Simulation summary

| crystal | symmetry | measured | functional | remark | result |
|---|---|---|---|---|---|
| stannite-type Cu2CoSnS4 | - | a = 5.402 Å (tetragonal) | LDA | - | lattice constant a 5.262 angstrom; c-axis lattice parameter 10.353 angstrom |
| Cs2Hg3S4 | Ibam | a = 6.278, b = 11.601, c = 14.431 Å (293 K, diffraction, on the paper's own axes) | HSEsol | - | lattice constant a 6.287 angstrom; cell parameter along the b axis 11.518 angstrom; c-axis lattice parameter 14.324 angstrom |
| L21 Cu2MnAl | - | a = 5.96 Å (bcc, 298 K) | PBE | - | lattice constant a 5.931 angstrom |
| monoclinic K3YF6 | - | a = 6.338, b = 6.543 Å (single crystal, single-crystal X-ray diffraction, on the paper's own axes) | BEEF-vdW | - | lattice constant a 6.458 angstrom; cell parameter along the b axis 6.716 angstrom; c-axis lattice parameter 11.194 angstrom; beta 124.40 ° |
| cotunnite-type CaH2 | - | a = 5.97, b = 3.602, c = 6.834 Å (150 K, diffraction, on the paper's own axes) | r2SCAN+D4 | - | lattice constant a 5.866 angstrom; cell parameter along the b axis 3.544 angstrom; c-axis lattice parameter 6.736 angstrom |
| β-PbO2 | P42/mnm | a = 4.93, c = 3.37 Å (rutile) | r²SCAN | - | lattice constant a 4.985 angstrom; c-axis lattice parameter 3.405 angstrom |
| Ca4GdO(BO3)3 | Cm | a = 8.105, b = 16.032, c = 3.56 Å (295 K, powder XRD, on the paper's own axes) | revPBE | - | lattice constant a 8.213 angstrom; cell parameter along the b axis 16.312 angstrom; c-axis lattice parameter 3.614 angstrom; beta 101.37 ° |
| ferroelectric LiTaO3 | R3c | a = 5.153, c = 13.781 Å (diffraction) | PBE0 | - | lattice constant a 5.137 angstrom; c-axis lattice parameter 13.787 angstrom |
| Li2O | Fm-3m | a = 4.614 Å (diffraction) | B3LYP | - | lattice constant a 4.582 angstrom |
| Heusler Ni2NbGa | - | a = 5.958 Å (Cu2MnAl type) | r²SCAN | - | lattice constant a 5.939 angstrom |
| BiCdO2Cl | P21/m | a = 7.588, b = 4.14, c = 6.059 Å (293 K, powder X-ray diffraction, on the paper's own axes) | revPBE | it relaxed far from the starting structure | lattice constant a 6.766 angstrom; cell parameter along the b axis 4.302 angstrom; c-axis lattice parameter 7.736 angstrom; beta 90.11 ° |
| GaBr3 (gallium bromide) | P21/c | - | HSE06+D3 | - | lattice constant a 8.801 angstrom; cell parameter along the b axis 5.506 angstrom; c-axis lattice parameter 10.895 angstrom; beta 107.74 ° |
| YGa intermetallic | Cmcm | a = 4.302, b = 10.86, c = 4.073 Å (on the paper's own axes) | HSE06 | - | lattice constant a 4.345 angstrom; cell parameter along the b axis 10.859 angstrom; c-axis lattice parameter 4.086 angstrom |
| Cr2SiO4 | Fddd | a = 5.701, b = 9.585, c = 11.165 Å (diffraction, on the paper's own axes) | PBEsol | it relaxed far from the starting structure | lattice constant a 5.787 angstrom; cell parameter along the b axis 9.625 angstrom; c-axis lattice parameter 10.627 angstrom |
| olivine LiFePO4 | - | a = 10.332, b = 6.01, c = 4.692 Å (diffraction, on the paper's own axes) | LAK | - | lattice constant a 10.420 angstrom; cell parameter along the b axis 6.018 angstrom; c-axis lattice parameter 4.689 angstrom |
| GdSi | Pnma | a = 7.973, b = 3.858, c = 5.753 Å (diffraction, on the paper's own axes) | vdW-DF2 | - | lattice constant a 8.230 angstrom; cell parameter along the b axis 3.944 angstrom; c-axis lattice parameter 5.885 angstrom |
| MgTa2O6 (magnesium tantalum oxide) | P42/mnm | a = 4.713, c = 9.187 Å (trirutile) | r2SCAN+D3 | - | lattice constant a 4.711 angstrom; c-axis lattice parameter 9.174 angstrom |
| alpha-SnO | P4/nmm | a = 3.796 Å (litharge type (B10)) | HSEsol | - | lattice constant a 3.764 angstrom; c-axis lattice parameter 4.810 angstrom |
| K2FeGe3Se8 | P21 | - | HSE06+D3 | D3 may have made this false | lattice constant a 7.322 angstrom; cell parameter along the b axis 12.028 angstrom; c-axis lattice parameter 17.431 angstrom; beta 97.52 ° |
| HfAu intermetallic | P4/nmm | a = 3.46 Å (TiCu type (B11)) | optB88-vdW | - | lattice constant a 3.503 angstrom; c-axis lattice parameter 6.347 angstrom |
| M'-type YTaO4 | - | a = 5.295, b = 5.46, c = 5.108 Å (M' monoclinic, 300 K, P2/a setting, powder XRD, on the paper's own axes) | revTPSS | - | lattice constant a 5.130 angstrom; cell parameter along the b axis 5.455 angstrom; c-axis lattice parameter 5.318 angstrom; beta 96.70 ° |
| Cr5B3 | I4/mcm | a = 5.478, c = 10.092 Å (powder, X-ray diffraction) | rVV10 | - | lattice constant a 5.450 angstrom; c-axis lattice parameter 9.983 angstrom |
| 2-MnP4 | P-1 | a = 5.861, b = 5.104, c = 5.836 Å (diffraction, on the paper's own axes) | MS2 | - | lattice constant a 5.094 angstrom; cell parameter along the b axis 5.812 angstrom; c-axis lattice parameter 5.862 angstrom; unit-cell parameter α 107.51 °; beta 115.97 °; lattice angle γ 93.69 ° |
| EuGe2-type SrGe2 | - | a = 4.104, c = 5.165 Å (diffraction) | vdW-DF3-opt2 | - | lattice constant a 4.138 angstrom; c-axis lattice parameter 5.096 angstrom |
| cubic Laves phase LaRh2 | - | a = 7.64 Å (C15 Cu2Mg type) | MS2 | - | lattice constant a 7.595 angstrom |
| CdSb | Pbca | a = 6.47 Å (300 K, on the paper's own axes) | r²SCAN | - | lattice constant a 6.556 angstrom; cell parameter along the b axis 8.310 angstrom; c-axis lattice parameter 8.647 angstrom |
| α-Dy2S3 | - | a = 7.284, b = 3.881, c = 15.143 Å (diffraction, on the paper's own axes) | MS2 | - | lattice constant a 7.251 angstrom; cell parameter along the b axis 3.853 angstrom; c-axis lattice parameter 15.117 angstrom |
| RbTbSe2 (rubidium terbium selenide) | R-3m | a = 4.22, c = 23.631 Å (153 K, X-ray diffraction) | BLYP | - | lattice constant a 4.341 angstrom; c-axis lattice parameter 24.316 angstrom |
| SmNbO4 (samarium niobium oxide) | C2/c | b = 11.18 Å (powder XRD, on the paper's own axes) | revPBE+D3 | - | lattice constant a 7.234 angstrom; cell parameter along the b axis 11.235 angstrom; c-axis lattice parameter 5.167 angstrom; beta 131.95 ° |
| CsYCdSe3 (cesium yttrium cadmium selenide) | Cmcm | a = 4.239, b = 15.819, c = 11.064 Å (153 K, diffraction, on the paper's own axes) | LAK | - | lattice constant a 4.340 angstrom; cell parameter along the b axis 16.168 angstrom; c-axis lattice parameter 11.319 angstrom |
| Y2Mo4O15 (yttrium molybdenum oxide) | P21/c | a = 6.811, b = 9.583, c = 10.512 Å (monoclinic, single crystal, 293 K, single-crystal X-ray diffraction, on the paper's own axes) | HSE06+D3 | D3 may have made this false | lattice constant a 6.746 angstrom; cell parameter along the b axis 9.532 angstrom; c-axis lattice parameter 10.449 angstrom; beta 105.66 ° |
| sursassite Mn2Al3Si3O11(OH)3 | - | - | r2SCAN+D3 | D3 may have made this false | lattice constant a 8.606 angstrom; cell parameter along the b axis 5.728 angstrom; c-axis lattice parameter 9.644 angstrom; beta 109.08 ° |